DFT results

[AM05] NiAs-type MgTe, +1.5% (0001) biaxial strain, out-of-plane dimension fixed: calculated bandgap energy = 0.77 eV; vs lab value: unstrained MgTe (F-43m): band gap = 3.67 eV (2 K)
[r²SCAN+D3(BJ)] HfS4Sn [P-3m1, trigonal], +0.5% (0001) biaxial strain: a-axis length = 3.657 Å, c-axis lattice parameter = 11.78 Å, crystallographic density Dx = 5.181 g/cm^3, average nearest-neighbor distance ⟨dNN⟩ = 2.555 Å, shortest Sn–X distance (X in the first shell) = 2.568 Å, maximum first-shell bond length around tin = 2.568 Å
[PBEsol] WPtRh [P4/nmm]: electronic DOS in a window of about ±0.2 eV centered on the Fermi energy = 1.123 states/eV per atom, arithmetic mean of the Voigt and Reuss shear moduli = 119.1 GPa, Young's modulus (Voigt–Reuss–Hill average) = 314.5 GPa, stiffness matrix element C11 = 532.7 GPa, stiffness matrix element C12 = 127.7 GPa, stiffness matrix element C13 = 213.5 GPa
[AIREBO (force field)] cubic diamond (C), -1% strain applied along the [110] axis: cell volume per atom = 5.6 Å³/atom; vs lab value: unstrained C (Fd-3m): volume = 5.67 Å³/atom (diffraction)
[r2SCAN] Pd7V [I4/mmm, tetragonal], +2% strain applied along the [110] axis: mean transverse normal strain = -0.645 %
[HSE06] CNb2 [P-3m1, trigonal], +2.4% (10-10) biaxial strain: cell volume per atom = 14.3 Å³/atom
[SCAN0] LuCuSe2 [C2/m]: calculated bandgap energy = 2.89 eV
[PBEsol] ordered In0.75Ga0.25As [Pmm2, orthorhombic]: minimum optical phonon frequency ω_min at the Γ point (imaginary modes negative) = 46.83 cm⁻¹, orientation-averaged phonon thermal conductivity at 300 K = 14.40 W/(m K), isotopically pure lattice thermal conductivity κ_pure at 300 K, averaged over x, y and z = 14.44 W/(m K); vs lab value: In0.75Ga0.25As (alloy, F-43m): thermal conductivity = 0.08 W/(cm K) (polycrystal, 300 K)
[mBEEF] AsCa2NSr [P4/mmm, tetragonal]: orientationally averaged effective hole mass (harmonic average) = 0.270 mₑ
[optB88-vdW] cubic FLaO [F-43m, cubic]: cell volume per atom = 16.0 Å³/atom; vs lab value: FLaO (R-3m): volume = 15.96 Å³/atom (diffraction)
[HSE06] GeIrSi [Pmn21, orthorhombic]: electronic DOS in a window of about ±0.2 eV centered on the Fermi energy = 0.258 states/eV per atom, arithmetic mean of the Voigt and Reuss shear moduli = 90.27 GPa, Young's modulus (Voigt–Reuss–Hill average) = 230.0 GPa, ν (Hill average) = 0.274, longitudinal wave velocity of the polycrystalline aggregate = 5.372 km/s, transverse sound velocity vt of the polycrystalline aggregate = 2.996 km/s
[HSEsol+SOC] MoAs [P-6m2], -2% uniaxial strain along [0001]: calculated bandgap energy = 0.00 eV